Calculated properties

GGA-PBEsol gives In2BiS4 [Imma] a formation energy per atom of -0.4 eV atom⁻¹.
r²SCAN gives a Pb dopant on an Ir site (Pb_Ir) in Hf2ZrIrN [#63] (1 in 6) (remark: doubtful) a substitution energy of 2.7 eV.
GGA-PBEsol gives a neutral Ti-on-Al antisite (site 1 of 7) in Ti5Al11 [P4mm] (32-atom cell) a density of states within about 0.4 eV of the Fermi energy of 0.560 states/eV per atom.
HISS predicts that PdAu3In3Sn3 [#156] has a density of states within about 0.2 eV of the Fermi energy of 0.286 states/eV per atom.
In experiments on CeH2P2O6 (P-3m1), a = 5.686, c = 5.61 Å (293 K, diffraction). r2SCAN+D3(BJ) gives CeH2P2O6 [#164] a unit-cell edge length a of 5.745 angstrom, a crystal density of 3.314 g/cm3 and an average nearest-neighbor distance of 1.544 angstrom.
GGA-PBEsol gives an In dopant on a Ga site (In_Ga) in Sc2GaAl2N5 [#166] (1 in 4) a substitution energy of 1.5 eV.
r2SCAN+rVV10 gives Sn substituting for Bi in SrBi2S4 [R-3m] (1 in 8) a total magnetic moment per cell of 1 Bohr magnetons and a maximum local spin moment of 0.254 Bohr magnetons.
HISS predicts that the (11-20) face of UBi2O6 [#164] (5.8 Å film) has a computed VBM–CBM gap of 3.9 eV.
r2SCAN+rVV10 gives a sheet of TaSnPtS6 [Cm] (1 layer) a formation energy per atom of -0.7 eV atom⁻¹.
rev-vdW-DF2+U gives a neutral vacancy on the Se sublattice (V_Se) in CaFeOSe [#4] (32-atom cell) a total magnetic moment per cell of 0.000 Bohr magnetons and a maximum local spin moment of 3.589 Bohr magnetons.
HSE predicts that a slab model of the (100) surface of Co3PtPd2 (about 11 Å thick (on the ordered crystal's own axes), with Ir for the outermost Pd) has a magnetic moment per atom of 1.3 μ_B/atom.
GGA-PBEsol predicts that a Ta dopant on a Sc site (Ta_Sc) in L21 ScCu2Al (1 in 8) has a density of states within about 0.4 eV of the Fermi energy of 0.331 states/eV per atom.